Calculated properties

## α-cesium chloride
LAK results
remark: without LO-TO splitting
highest zone-center phonon frequency: 101 cm-1
experimental value: CsCl (Pm-3m): highest zone-centre phonon 101 cm⁻¹ (film, far-infrared transmission)

## antiperovskite Ca3OPb
PET-MAD-S 1.6 (machine-learned potential) results
remark: without LO-TO splitting
highest zone-center phonon frequency: 289 cm-1

## In2LaO6Sb (space group P-3m1, trigonal)
MACE-MPA-0+D3(BJ) (machine-learned potential) results
remark: without LO-TO splitting
highest zone-center phonon frequency: 588 cm-1

## AuZn2 intermetallic (space group I4/mmm, tetragonal), under uniaxial strain of +2.25% in the [110] direction, other dimensions fixed
PBEsol results
remark: without LO-TO splitting
highest zone-center phonon frequency: 172 cm-1

## BaSn2Bi2 intermetallic (space group P-3m1, trigonal)
PET-OMat-S (machine-learned potential) results
remark: without LO-TO splitting
highest zone-center phonon frequency: 109 cm-1

## HfO2 (space group P42/nmc), at 10 GPa
PBE results
remark: without LO-TO splitting
highest zone-center phonon frequency: 686 cm-1
experimental value: HfO2 (P21/c) at ambient pressure: highest zone-centre phonon 773 cm⁻¹ (Raman scattering)

## zinc-blende ZnS (space group F-43m, cubic)
PBEsol results
remark: without LO-TO splitting
highest zone-center phonon frequency: 279 cm-1
experimental value: highest zone-centre phonon 276.9 cm⁻¹ (inelastic neutron scattering at room temperature)

## MgCdZnSe3 (space group P3m1), on the lattice of MgCdZnS3
PBEsol results
remark: without LO-TO splitting
highest zone-center phonon frequency: 369 cm-1

## indium gallium aluminum phosphide InGaAlP3 (space group P3m1, trigonal)
PBEsol results
remark: without LO-TO splitting
highest zone-center phonon frequency: 430 cm-1

## GePd2Pt2Si3 (space group Pm, monoclinic)
PET-OMat-S (machine-learned potential) results
remark: without LO-TO splitting
highest zone-center phonon frequency: 375 cm-1

## IrSn2 intermetallic (space group Fm-3m, cubic)
r2SCAN results
remark: without LO-TO splitting
highest zone-center phonon frequency: 150 cm-1

## Th2Zn intermetallic (space group I4/mcm, tetragonal)
PET-OMat-S (machine-learned potential) results
remark: without LO-TO splitting
highest zone-center phonon frequency: 149 cm-1

## HfZrSi2S8 (space group I-4m2)
PBEsol results
remark: without LO-TO splitting
highest zone-center phonon frequency: 576 cm-1

## barium copper sulfur fluoride (space group P4/nmm, tetragonal)
PET-MAD-S 1.6 (machine-learned potential) results
remark: without LO-TO splitting
highest zone-center phonon frequency: 294 cm-1

## ordered AlP0.8As0.2 (space group I-4, tetragonal)
r2SCAN results
remark: without LO-TO splitting
highest zone-center phonon frequency: 435 cm-1

## Fe2CoMn intermetallic (space group R3m, rhombohedral)
PET-OMat-S (machine-learned potential) results
remark: without LO-TO splitting
highest zone-center phonon frequency: 266 cm-1